monoclinic C14H8Se2 (space group P21/c, monoclinic), +1% biaxial strain in the (100) plane | r2SCAN+D3(BJ) | unit-cell parameter a: 11.82 Å | unit-cell parameter b: 6.055 Å | unit cell dimension c: 8.249 Å | crystal density: 1.982 g/cm3 | average nearest-neighbor distance: 1.226 Å | distance from selenium to the closest atom in its first coordination shell: 1.880 Å; vs experimental value: C14H8Se2 (P21/c): a = 12.037, b = 6.025, c = 8.42 Å (on the paper's own axes)